DFT results

DFT (PBEsol) run on TiPtIr2Si4 (titanium platinum iridium silicide) [Pm, No. 6], uniaxial [001] strain of -3% finished: volume = 14.7 Å^3/atom
DFT (PBEsol) run on NbP (niobium phosphide) [I4_1md, No. 109], +1.6% equibiaxial strain in (001) finished: volume = 15.8 Å^3/atom
DFT (PBE) run on ordered CdS0.5Te0.5 [R-3m, No. 166] finished: volume = 24.7 Å^3/atom
DFT (PBEsol) run on SrPbRhO4 (strontium lead rhodium oxide) [I4mm, No. 107] finished: volume = 13.6 Å^3/atom
RPBE run on zinc blende CdS [F-43m, No. 216] finished: volume = 27.4 Å^3/atom; vs observed: volume 24.81 Å³/atom (diffraction)
DFT (r2SCAN) run on wurtzite HgTe finished: volume = 35.6 Å^3/atom; vs observed: HgTe (F-43m): volume 33.85 Å³/atom (diffraction)
revPBE+SOC run on β-SiC finished: volume = 10.6 Å^3/atom; vs observed: volume 10.35 Å³/atom (diffraction)
DFT (PBEsol) run on CoIr3Si4 [Pm] finished: volume = 13.3 Å^3/atom
DFT (PBEsol) run on Cu2Sc2S3Se [C2, No. 5] finished: volume = 21.0 Å^3/atom
rigid-ion Morse (force field) run on SnGeSi6O16 [C2, No. 5], -1% equibiaxial strain in (010) finished: volume = 14.5 Å^3/atom
DFT (LDA) run on ZnSc2SiO6 [I4/m, No. 87] finished: volume = 9.3 Å^3/atom
MACE-MPA-0 (machine-learned potential) run on In3Na5O4 (indium sodium oxide) [Pmm2, No. 25], uniaxial [010] strain of +1% finished: volume = 18.3 Å^3/atom
AM05 run on In3Al2BP6 [Cm, No. 8] finished: volume = 21.4 Å^3/atom
PET-MAD-S 1.6 (machine-learned potential) run on baddeleyite-type TiO2, +1% equibiaxial strain in (100) (remark: doubtful) finished: volume = 10.3 Å^3/atom; vs observed: unstrained TiO2 (P21/c): volume 8.68 Å³/atom (diffraction)
PET-OMAD-S (machine-learned potential) run on GaAlPAs [R3m, No. 160], -1% equibiaxial strain in (11-20) finished: volume = 21.2 Å^3/atom
PET-OMat-S (machine-learned potential) run on BaZrS3 (barium zirconium sulfide) [P6_3/mmc, No. 194] finished: volume = 26.0 Å^3/atom
rSCAN run on AlBP2 [P-4m2] finished: volume = 15.8 Å^3/atom
PW91 run on NaNbO2 (sodium niobium oxide) [P6_3/mmc, No. 194] finished: volume = 11.2 Å^3/atom; vs observed: volume 11.01 Å³/atom (diffraction)
DFT (PBE) run on SnGeSi4N8 [Pm, No. 6] finished: volume = 11.9 Å^3/atom
DFT (PBE) run on La2ScFeO6 [P4/mmm] finished: volume = 12.5 Å^3/atom
DFT (PBE) run on BaHgOSe [Pm, No. 6] finished: volume = 25.2 Å^3/atom
DFT (PBE) run on MoAl2 intermetallic [I4_1/amd, No. 141], at 2 gigapascals finished: volume = 15.0 Å^3/atom
DFT (PBE) run on cubic perovskite CaHfO3 [Pm-3m, No. 221] (remark: doubtful) finished: volume = 13.8 Å^3/atom
PBE+D3(BJ) run on AuGaTe2 [P-6m2] finished: volume = 31.3 Å^3/atom
PET-OMat-S (machine-learned potential) run on Tl3NbSe4 [I-43m] finished: volume = 32.7 Å^3/atom
PET-MAD-S 1.6 (machine-learned potential) run on HfNbZr2S8 [C222] finished: volume = 22.6 Å^3/atom
DFT (PBE) run on ordered Al0.5Ga0.5As [P-4m2, No. 115] finished: volume = 23.8 Å^3/atom
DFT (PBE) run on Li4Au2GaPb [R3m], -1% biaxial strain in the (10-10) plane finished: volume = 16.9 Å^3/atom
DFT (PBEsol) run on HgZn3S2Se2 [Cm, No. 8], uniaxial [100] strain of +1.5% finished: volume = 22.3 Å^3/atom
DFT (PBE) run on Ta7W intermetallic [Im-3m, No. 229], +4.5% equibiaxial strain in (001) finished: volume = 18.5 Å^3/atom
CHGNet 0.3.0 (machine-learned potential) run on Pd8In3Sn intermetallic [P-6m2, No. 187], at 4 gigapascals finished: volume = 16.6 Å^3/atom
PET-MAD-S 1.6 (machine-learned potential) run on GeSiAs2O [Cc, No. 9], -2.4% equibiaxial strain in (100) finished: volume = 19.9 Å^3/atom